DFT results

Q: What does MACE-MPA-0 (machine-learned potential) give for CdSn4S5 [I4/mmm] (+0.75% biaxial strain in the (001) plane)?
A: The volume per atom is 26.1 Å³ per atom.

Q: What does PBE give for Hf5MnSn3 [P6_3/mcm]?
A: The volume per atom is 20.8 Å³ per atom.

Q: What does PET-OMat-S (machine-learned potential) give for Ni2Cu3 [C2/m] (-1.2% biaxial strain in the (001) plane)?
A: The volume per atom is 11.2 Å³ per atom.

Q: What does BLYP give for lanthanum orthotantalate [P2/c]?
A: The volume per atom is 14.6 Å³ per atom.
When LaTaO4 (Cmc21) is measured, the volume is 13.63 Å³/atom (diffraction).

Q: What does PBE+U give for AgNiGe2O6 [C2/c]?
A: The volume per atom is 12.3 Å³ per atom.

Q: What does PET-MAD-S 1.6 (machine-learned potential) give for delta-HAlO2 [Pnnm]?
A: The volume per atom is 6.9 Å³ per atom.
Experiment gives HAlO2 (Pnma) a volume of 7.38 Å³/atom (diffraction).

Q: What does PBEsol give for In2Ga2PAs3 [Pm]?
A: The volume per atom is 24.6 Å³ per atom.

Q: What does LDA give for trilithium bismuthide [Fm-3m] (at 2 GPa)?
A: The volume per atom is 16.8 Å³ per atom.

Q: What does PBE give for PtNi3Si4 [Pm] (-1.5% biaxial strain in the (100) plane)?
A: The volume per atom is 12.8 Å³ per atom.

Task: estimate the LDA result for wurtzite aluminum monophosphide [P6_3mc].
Answer: volume per atom 20.0 Å³ per atom

Q: What does PET-OMat-S (machine-learned potential) give for BaSrMgReO6 [F-43m] (-0.75% uniaxial strain along [001])?
A: The volume per atom is 13.2 Å³ per atom.

Q: What does PET-OMAD-S (machine-learned potential) give for WTiO4 [Pmn2_1]?
A: The volume per atom is 10.7 Å³ per atom.

Task: estimate the PBE result for GaAlP2 [P-4m2] (+0.8% uniaxial strain along [100]).
Answer: volume per atom 21.0 Å³ per atom

Q: What does PBEsol give for PdNi6In5 [Imm2] (-1% biaxial strain in the (001) plane)?
A: The volume per atom is 16.1 Å³ per atom.

Task: estimate the r2SCAN result for WTiSi2 [P-6m2].
Answer: volume per atom 14.8 Å³ per atom

Task: estimate the PET-OMat-S (machine-learned potential) result for K4As3 [Cmcm].
Answer: volume per atom 34.2 Å³ per atom

Task: estimate the PBE result for InPS3 [Immm] (remark: doubtful).
Answer: volume per atom 26.2 Å³ per atom

Q: What does PBEsol give for lead zirconate titanate 50/50 [P4/mmm]?
A: The volume per atom is 13.1 Å³ per atom.

Q: What does PBEsol give for CaCdSnH2 [P3m1]?
A: The volume per atom is 17.2 Å³ per atom.

Q: What does PET-OMat-S+D3(BJ) (machine-learned potential) give for W2S3Te [Pmc2_1] (-2.4% uniaxial strain along [100])?
A: The volume per atom is 19.2 Å³ per atom.

Q: What does PBEsol give for ZrWN2 [P-6]?
A: The volume per atom is 11.4 Å³ per atom.

Task: estimate the optB86b-vdW result for rhombohedral indium(II) selenide.
Answer: volume per atom 29.7 Å³ per atom

Q: What does MACE-MPA-0 (machine-learned potential) give for NaCl-type scandium monophosphide (at 16 GPa)?
A: The volume per atom is 16.6 Å³ per atom.
Experimentally, ScP (Fm-3m) at ambient pressure has a volume of 18.74 Å³/atom (diffraction).

Q: What does PBEsol give for Li2GaAlO4 [C2/m] (+3% biaxial strain in the (001) plane)?
A: The volume per atom is 8.9 Å³ per atom.